First-principles data

| formula | symmetry | case | observed | functional | remark | V/N [Å3/atom] |
|---|---|---|---|---|---|---|
| Cd2 Hg1 Sn2 Te5 | P-1 | - | - | PET-OMAD-S (machine-learned potential) | - | 28.3 |
| P1 Rh1 Y1 | I41md | - | - | PET-OMat-S (machine-learned potential) | - | 18.8 |
| CSe2 | P42/mnm | - | - | r2SCAN+D4 | - | 31.1 |
| As7 Bi1 S12 | Pm | - | - | PET-OMAD-S+D3(BJ) (machine-learned potential) | - | 19.7 |
| Na1 Sc1 Se2 | P3m1 | - | - | PBEsol | - | 24.9 |
| I4 K1 Sb1 | C2/m | +0.75% biaxial strain in the (100) plane | - | HSE06+D3 | - | 44.7 |
| D019 Mn3Ga | - | - | - | MACE-MPA-0 (machine-learned potential) | - | 12.5 |
| Ag6Si | R-3m | - | - | GFN1-xTB (tight binding) | - | 18.5 |
| Al1 As3 Ga2 | Cm | - | - | r²SCAN | - | 22.8 |
| Ag2Sb2MnS6 | C2/m | - | - | r²SCAN | - | 21.1 |
| Cl1 N3 O3 Ru1 | P63mc | - | - | rVV10 | - | 17.4 |
| palmierite-type Ba3Nb2O8 | R-3m | - | volume 17.29 Å³/atom (diffraction) | SG4 | - | 17.0 |
| Cl1 Mg1 O6 Tl1 | P312 | - | - | PBEsol | doubtful: two programs disagree under PBEsol | 11.0 |
| CaSb2O6 (calcium metaantimonate) | P4/mmm | - | CaSb2O6 (P-31m): volume 13.27 Å³/atom (294 K, diffraction) | r²SCAN | - | 13.1 |
| Cu4 La1 Si4 Y1 | Cmmm | - | - | HISS | - | 16.4 |
| Au2 Cd1 Se1 Si1 Te3 | P1 | - | - | PET-MAD-S 1.6 (machine-learned potential) | - | 30.7 |
| ordered Ga0.875Al0.125S | P3m1 | +1% biaxial strain in the (0001) plane | - | r2SCAN+D3(BJ) | - | 21.9 |
| Ir3 Zn4 | R-3m | - | - | HISS | - | 14.8 |
| Cu4 Ga4 La3 | I-43m | - | - | PET-OMat-S (machine-learned potential) | - | 20.4 |
| TiVGe2 | Pmm2 | +3% biaxial strain in the (100) plane | - | PET-OMAD-S (machine-learned potential) | - | 15.2 |
| beta-tungsten disilicide | - | +0.8% uniaxial strain along [1-100] | unstrained WSi2 (I4/mmm): volume 13.48 Å³/atom (diffraction) | r²SCAN | - | 13.4 |
| Ag1 K2 Li1 O4 Pb1 | Cm | - | - | r²SCAN | - | 15.5 |
| WO2F2 (tungsten difluoride dioxide) | Cmcm | - | - | rev-vdW-DF2 | - | 13.0 |
| Al8 Rh1 Ta2 Ti1 | Pmm2 | - | - | r²SCAN | - | 15.4 |